Simulation summary

| crystal | symmetry | system | measured | method | remark | highest zone-center phonon frequency [cm⁻¹] |
|---|---|---|---|---|---|---|
| C54 TiGe2 | Fddd | +2% biaxial strain in the (100) plane | - | PET-OMat-S (machine-learned potential) | without LO-TO splitting | 266 |
| orthorhombic ordered Sr0.5Ca0.5Cl2 | Cmmm | - | - | DFT (PBEsol) | without LO-TO splitting | 240 |
| cubic magnesium hafnium fluoride (MgHfF6) | Fm-3m | - | - | DFT (r2SCAN) | without LO-TO splitting | 668 |
| rhombohedral ordered Cs0.5Na0.5H | R3m | - | - | PBEsol+D4 | without LO-TO splitting | 812 |
| orthorhombic cobalt boride (CoB) | Pnma | +1.5% shear strain between [001] and [010] | - | DFT (PBEsol) | without LO-TO splitting | 723 |
| orthorhombic ordered Ba0.5Sr0.5Ag2 | Immm | on the lattice of BaSrCu4 | - | DFT (PBEsol) | without LO-TO splitting | 259 |
| tetragonal LaCoAl5 intermetallic | P4/mmm | at 3 GPa | - | DFT (r2SCAN) | without LO-TO splitting | 395 |
| Ca2MgAsSb | Cmc21 | - | - | DFT (r2SCAN) | without LO-TO splitting | 282 |
| Mn2InGe | P4/mmm | - | - | DFT (PBEsol) | without LO-TO splitting | 232 |
| rhombohedral ThCdNAs | R-3m | - | - | SevenNet-0+D3(BJ) (machine-learned potential) | without LO-TO splitting | 548 |
| Hf8CN | Fm-3m | on the lattice of Ti8CN | - | DFT (PBEsol) | without LO-TO splitting | 777 |
| orthorhombic cadmium zirconium oxide (CdZrO3) | Pnma | on the lattice of CaZrO3 | - | DFT (r2SCAN) | without LO-TO splitting | 735 |
| rhombohedral Bi2Te3 | R-3m | +3% uniaxial strain along [11-20], other dimensions held | unstrained Bi2Te3 (tetradymite, R-3m): highest zone-centre phonon = 134 cm⁻¹ (Raman spectroscopy) | HSE06+D3(BJ) | without LO-TO splitting | 149 |
| tetragonal Hf3Zn2In intermetallic | P4/mmm | - | - | DFT (PBEsol) | without LO-TO splitting | 189 |
| CoPtGeSi | Pmc21 | - | - | DFT (PBEsol) | without LO-TO splitting | 418 |
| tetragonal CuInSiS4 | I-4 | - | - | DFT (r2SCAN) | without LO-TO splitting | 521 |